First-principles data

We ran BEEF-vdW on Co2TiSi (space group Fm-3m, cubic) and found that its magnetic moment is 0.5 Bohr magnetons per atom. In experiments on Co2TiSi (Fm-3m), the saturation moment per atom is 0.49 μB (L2_1 Heusler, 5 K, SQUID magnetometry). When Lu5Si3 (space group P63/mcm, hexagonal) is calculated with vdW-DF2, the a-axis lattice constant is 8.326 Å and the lattice parameter c is 6.289 Å. When it is measured, a = 8.241 Å (Mn5Si3 type). We ran B3LYP on fluorite cadmium(II) fluoride (remark: of the electrons alone, at long wavelengths) and found that its refractive index is 1.59 and its birefringence δ is 0.000. As measured, CdF2 (Fm-3m) has a refractive index of 1.56 (C1 (fluorite), at 589 nm). We ran revPBE+D3 on Lu (space group P63/mmc) and found that its bulk elastic modulus is 49 GPa. As measured, it has a bulk modulus of 47.6 GPa (hcp).